TiNi<sub>5</sub>BSi<sub>2</sub> in Amm2 | DFT-PBEsol | E<sub>form</sub> -0.51 eV atom⁻¹
SbGaSe2Te in R3m, sheet, 1 layer | revPBE+D3(BJ) (remark: doubtful: it includes the strain energy of another functional's geometry) | E<sub>form</sub> -0.18 eV atom⁻¹
Ti<sub>2</sub>SiGe in P-6m2 | rSCAN (remark: doubtful: it includes the strain energy of another functional's geometry) | E<sub>form</sub> -0.45 eV atom⁻¹
chalcopyrite silver gallium telluride | DFT (LDA) (remark: doubtful: it includes the strain energy of another functional's geometry) | E<sub>form</sub> -0.22 eV atom⁻¹; vs measured: formation enthalpy = -140.2 kJ/mol
YScInN3 in P2/m | DFT-PBEsol | E<sub>form</sub> -1.23 eV atom⁻¹
yttrium scandium aluminum oxide YScAl<sub>2</sub>O<sub>6</sub> in R3 | DFT-PBE (remark: doubtful: it includes the strain energy of another functional's geometry) | E<sub>form</sub> -3.14 eV atom⁻¹
Na<sub>2</sub>Li<sub>2</sub>TaNb<sub>3</sub>O<sub>12</sub> in R3 | DFT (LDA) | E<sub>form</sub> -2.87 eV atom⁻¹
SnGe in F-43m | DFT-r2SCAN (remark: doubtful: it includes the strain energy of another functional's geometry) | E<sub>form</sub> 0.04 eV atom⁻¹
titanium aluminum thallium nitride Ti<sub>6</sub>AlTlN<sub>2</sub> in Fm-3m | DFT-PBEsol (remark: doubtful: it includes the strain energy of another functional's geometry) | E<sub>form</sub> -0.95 eV atom⁻¹
SbAs3 in R-3m | SevenNet-l3i5 (machine-learned potential) | E<sub>form</sub> 0.00 eV atom⁻¹
Ti<sub>4</sub>Ge<sub>2</sub>Ni<sub>5</sub>Si in C2 | optB88-vdW (remark: doubtful: it includes the strain energy of another functional's geometry) | E<sub>form</sub> -0.38 eV atom⁻¹
Ti<sub>4</sub>TaSiGe<sub>6</sub> in P2 | DFT-PBEsol | E<sub>form</sub> -0.44 eV atom⁻¹
antifluorite potassium telluride | rSCAN (remark: doubtful: it includes the strain energy of another functional's geometry) | E<sub>form</sub> -1.19 eV atom⁻¹
Ge2Sb2Te5 in Cm | DFT-PBEsol | E<sub>form</sub> -0.06 eV atom⁻¹; vs measured: Ge2Sb2Te5 (layered tetradymite-like, P-3m1): formation enthalpy = -96.16 kJ/mol, or -0.1107 eV/atom (298 K, silver-saturated, extrapolated from 455-505 K, EMF of galvanic cells)
CsCl-type RuSi in Pm-3m | DFT-PBE | E<sub>form</sub> -0.63 eV atom⁻¹; vs measured: RuSi (phase not stated): formation enthalpy = -67 kJ/mol, or -0.347 eV/atom (298 K)
corundum-type indium(III) oxide | DFT-r2SCAN | E<sub>form</sub> -1.83 eV atom⁻¹; vs measured: formation enthalpy = -925.92 kJ/mol (α, 298 K)
CdIn<sub>2</sub>SeS<sub>3</sub> in P1 | DFT-r2SCAN | E<sub>form</sub> -0.76 eV atom⁻¹
In<sub>2</sub>Ga<sub>3</sub>AsN<sub>4</sub> in P1 | DFT-PBE (remark: doubtful: it includes the strain energy of another functional's geometry) | E<sub>form</sub> -0.08 eV atom⁻¹
scandium niobate in Cmc2<sub>1</sub> | DFT-PBE | E<sub>form</sub> -3.00 eV atom⁻¹
Mg<sub>2</sub>GeSiN<sub>4</sub> in Pc | rSCAN (remark: doubtful: it includes the strain energy of another functional's geometry) | E<sub>form</sub> -1.09 eV atom⁻¹
6R-tantalum diselenide in R3m, two-dimensional crystal, 1 ML | MACE-MPA-0 (machine-learned potential) (remark: doubtful: it includes the strain energy of another functional's geometry) | E<sub>form</sub> -0.79 eV atom⁻¹
W<sub>3</sub>Pd<sub>3</sub>SiGe<sub>2</sub> in P-6 | PET-OMat-S (machine-learned potential) | E<sub>form</sub> 0.02 eV atom⁻¹
Heusler Ni<sub>2</sub>MnSn | DFT (LDA) (remark: doubtful: it includes the strain energy of another functional's geometry) | E<sub>form</sub> -0.09 eV atom⁻¹; vs measured: formation enthalpy = -119 kJ/mol (give or take 0.03, by high-temperature direct reaction calorimetry)
MgI2O6 in P3 | SevenNet-0 (machine-learned potential) (remark: doubtful: it includes the strain energy of another functional's geometry) | E<sub>form</sub> -0.98 eV atom⁻¹